Q: What does hybrid DFT (HSE06) give for orthorhombic MgSiN2 in Pna21, orthorhombic (under uniaxial strain of +1.6% in the [001] direction, other dimensions fixed)?
A: The calculated minimum direct band gap is 5.849 eV, the hole effective mass (harmonic mean over directions) is 1.356 m_e, the strain energy is 2.852 meV per atom and the uniaxial stress σ (positive in tension) is 5.514 GPa.
Experiment gives MgSiN2 (Pna21) a smallest direct gap of 6.35 eV (film, optical transmittance).

Task: estimate the DFT (r2SCAN) result for Sc6WO12 in R-3 (+2.4% biaxial strain in the (0001) plane).
Answer: calculated minimum direct band gap 3.585 eV

Task: estimate the r²SCAN+SOC result for LaAgO2 in P63/mmc, hexagonal.
Answer: calculated minimum direct band gap 3.297 eV

Q: What does evGW0@r²SCAN give for Cs2SrSnGeTe4 in Cm, monoclinic (in the Cs2SrSnGeSe4 lattice)?
A: The calculated minimum direct band gap is 1.705 eV.

Q: What does hybrid DFT (HSE06) give for Cd7PbS7Se in R3m, rhombohedral?
A: The calculated minimum direct band gap is 1.944 eV.

Q: What does hybrid DFT (HSE06) give for ordered K0.5Li0.5NbS3 in R3, rhombohedral (biaxially strained by +3% in the (10-10) plane, cell otherwise fixed)?
A: The calculated minimum direct band gap is 2.134 eV.

Q: What does DFT (LDA) give for rhombohedral Al4C3 in R-3m, rhombohedral (+3.38% shear, axes [0001] and [11-20])?
A: The calculated minimum direct band gap is 1.930 eV.

Q: What does GW (G0W0@PBEsol) give for C18H18Br2N2O2 in P-1, triclinic (under 2 GPa)?
A: The calculated minimum direct band gap is 5.194 eV.

Task: estimate the hybrid DFT (HSE06) result for ordered MgS0.5Se0.25Te0.25 in P3m1, trigonal.
Answer: calculated minimum direct band gap 2.331 eV

Task: estimate the HSE06+D3(BJ) result for NbOBrI2 in C2/m, monoclinic (+1% (010) biaxial strain).
Answer: calculated minimum direct band gap 1.440 eV

Q: What does B3LYP give for BiSb3S2Se2Te2 in Cm, monoclinic?
A: The calculated minimum direct band gap is 0.470 eV.

Q: What does DSH give for In2Ge2O7 in P43212, tetragonal (in the Y2Ge2O7 lattice)?
A: The calculated minimum direct band gap is 4.301 eV.
Experimentally, unstrained In2Ge2O7 (C2/m) has a band gap of 4.43 eV.

Q: What does r²SCAN+D3(BJ) give for C2H4P4 in Cc, monoclinic?
A: The calculated minimum direct band gap is 2.264 eV.

Q: What does HLE17 give for Mg2CdZnTe4 in Cm (-0.5% uniaxial strain along [001])?
A: The calculated minimum direct band gap is 2.127 eV.

Task: estimate the hybrid DFT (HSE06) result for CsSrBi in P4/nmm (at 1 GPa).
Answer: calculated minimum direct band gap 1.526 eV and median energy of optical excitations 3.836 eV

Q: What does hybrid DFT (HSE06) give for LiTiRhGe in F-43m, cubic?
A: The calculated minimum direct band gap is 2.306 eV.

Q: What does DFT (r2SCAN) give for MgTiF6 in P-31c, trigonal ([0001] axis strained uniaxially by +3%)?
A: The calculated minimum direct band gap is 5.286 eV.

Q: What does GW (G0W0@r²SCAN) give for Na6Si2O7 in C2/m, monoclinic?
A: The calculated minimum direct band gap is 5.135 eV.

Task: estimate the PBEsol+D3(BJ) result for Ga2TeSe in P-6m2.
Answer: calculated minimum direct band gap 0.187 eV
Experiment gives GaTe0.5Se0.5 (alloy, monoclinic, C2/m) a band gap of 1.8 eV (nanostructure, photoluminescence).

Q: What does hybrid DFT (HSE06) give for ordered LaBi2O4Br0.5Cl0.5 in I4/mmm, tetragonal?
A: The calculated minimum direct band gap is 2.792 eV.

Q: What does hybrid DFT (HSE06) give for BaSnO3 in R-3, rhombohedral (under 10 GPa)?
A: The calculated minimum direct band gap is 5.238 eV.
As measured, BaSnO3 (cubic perovskite, Pm-3m) at ambient pressure has a smallest direct gap of 3.1 eV (single crystal, optical transmission).

Q: What does hybrid DFT (HSE06) give for ScGaV2O8 in P-1, triclinic?
A: The calculated minimum direct band gap is 3.579 eV.

Task: estimate the DFT (LDA) result for wurtzite GaAs in P63mc (-1.5% biaxial strain in the (11-20) plane).
Answer: calculated minimum direct band gap 0.592 eV
As measured, unstrained GaAs (F-43m) has a band gap of 1.42 eV (300 K, bulk).

Task: estimate the r²SCAN+D3(BJ)-ATM result for C4H11NO2S in Pmn21, orthorhombic.
Answer: calculated minimum direct band gap 6.948 eV

Q: What does WC give for PbHg2ZnTe4 in R3m, rhombohedral?
A: The calculated minimum direct band gap is 0.657 eV.

Task: estimate the r²SCANh result for LiGaGeSe4 in I-4, tetragonal.
Answer: calculated minimum direct band gap 3.021 eV

Q: What does rev-vdW-DF2 give for AlSiTe3 in C2/m, monoclinic (in the InSiTe3 lattice)?
A: The calculated minimum direct band gap is 1.101 eV.

Task: estimate the DFT (r2SCAN) result for C23H25NO4 in P-1, triclinic.
Answer: calculated minimum direct band gap 2.052 eV

Q: What does DSH give for AlBN2 in R3m, rhombohedral?
A: The calculated minimum direct band gap is 6.141 eV.

Task: estimate the hybrid DFT (HSE06) result for Ag3HfF7 in R3m, rhombohedral.
Answer: calculated minimum direct band gap 3.348 eV and median energy of optical excitations 12.04 eV

Task: estimate the DFT (LDA) result for C2H6Cl5SeTa in Cmc21, orthorhombic.
Answer: calculated minimum direct band gap 2.087 eV

Task: estimate the RS-DDH result for C10H24P2O4 in C2/m, monoclinic ([001] axis strained uniaxially by -1%).
Answer: calculated minimum direct band gap 7.116 eV